Computed values

| Compound | Symmetry | System | Functional | Remark | Result | measured |
|---|---|---|---|---|---|---|
| (0001) corundum V<sub>2</sub>O<sub>3</sub> surface | R-3c, No. 167 | 7.1 Å thick film | DFT (PBEsol) | doubtful | workfunction 3.51 eV | V2O3 (R-3c): work function 4.9 eV (average for clean surface) |
| VF<sub>3</sub> (vanadium fluoride) | R-3c, No. 167 | - | r2SCAN meta-GGA | - | lattice constant a 5.011 Å; c 13.53 Å; density 3.656 g/cm3; ⟨d<sub>NN</sub>⟩ 1.941 Å; average bond length from V to its 6 closest atoms 1.941 Å | a = 5.17, c = 13.4 Å (VF3 type), density 3.36 g/cm³ (293 K, pyknometry) |
| (11-20) MgGeN<sub>2</sub> surface | P3m1, No. 156 | 6.4 Å thick film | PBE+D3 | - | computed minimum vertical band gap 1.069 eV | MgGeN2 (Pna21): band gap 4.28 eV (film, optical transmittance) |
| ordered TiSi<sub>0.5</sub>Ge<sub>0.5</sub> | P2/m, No. 10 | neutral silicon vacancy (V<sub>Si</sub>), 24-atom supercell, referenced to the pure elements | DFT (PBE) | - | formation energy E<sub>f</sub> 2.02 eV | - |
| Li3Sc2AlAs3I3 | P31m | (10-10) surface, 6.0 Å film | DFT (PBE) | - | ⟨d<sub>NN</sub>⟩ 2.618 Å; slab thickness between the outermost nuclei 5.327 Å; min. internuclear distance 2.406 Å | - |
| ordered Mg<sub>0.5</sub>Zn<sub>0.5</sub>O | Pmc2<sub>1</sub>, No. 26 | - | HSE06@PBE | - | computed bandgap energy 3.87 eV | Mg0.5Zn0.5O (alloy): band gap 4.5 eV (film, metastable solid solution) |
| TiVP<sub>2</sub>Te<sub>6</sub> | C2, No. 5 | sheet, 1 layer thick | r2SCAN+rVV10 | doubtful | workfunction 4.57 eV | - |
| A-type Y2O3 | P-3m1 | (0001) surface, 11.8 Å film | PET-OMAD-S (machine-learned potential) | - | surface energy per unit area 0.86 J m-2 | Y2O3 (cubic, Ia-3): mean surface energy 1.66 J/m² (surface enthalpy) |
| Hf<sub>3</sub>SiO<sub>8</sub> | C2/m, No. 12 | - | SevenNet-0 (machine-learned potential) | - | volume 11.5 Å3/atom | - |
| 4H-NbSe<sub>2</sub> | - | sheet, 1 layer thick | rev-vdW-DF2 | doubtful: it includes the strain energy of another functional's geometry | enthalpy of formation -0.76 eV atom⁻¹ | - |
| HfTaSe<sub>4</sub> (hafnium tantalum selenide) | P-3m1, No. 164 | arsenic substitutional on selenium (As<sub>Se</sub>) (next to 3 Hf), substituted fraction x = 1/16 | rev-vdW-DF2 | - | density of states within about 0.4 eV of the Fermi energy 0.384 states/eV per atom | - |
| 4H-SnS<sub>2</sub> | P6<sub>3</sub>mc, No. 186 | sheet, 2 monolayers | PBE+D3(BJ) | - | ionization energy 6.72 eV | SnS2 (P-3m1): ionisation energy 6.44 eV (single crystal, 300 K, slight surface contamination, possible band bending, XPS) |
| (0 1 0) ordered Sc<sub>0.5</sub>Al<sub>0.5</sub>N surface | Pmmn, No. 59 | 10.9 Å thick film | r2SCAN meta-GGA | - | conduction band minimum below the vacuum level 2.63 eV | - |
| ordered AlTa<sub>0.5</sub>Nb<sub>0.5</sub>O<sub>4</sub> | Cm, No. 8 | - | SevenNet-l3i5 (machine-learned potential) | - | volume 12.4 Å3/atom | - |
| (1 1 0) MoGeSi surface | I4mm, No. 107 | 6.8 Å thick film | DFT (PBE) | - | density of states within about 0.2 eV of the Fermi energy 0.679 states/eV per atom | - |
| (0 0 1) ordered Hf<sub>0.5</sub>Zr<sub>0.5</sub>N surface | I4<sub>1</sub>/amd, No. 141 | 9.1 Å thick film | r2SCAN meta-GGA | - | density of states within about 0.2 eV of the Fermi energy 0.398 states/eV per atom | - |